Computed values

1. orthorhombic VCoSi [Pnma, orthorhombic]: CHGNet 0.3.0 (machine-learned potential) cell volume per atom 12 Å³/atom [experiment: volume = 12.23 Å³/atom (293 K, diffraction)]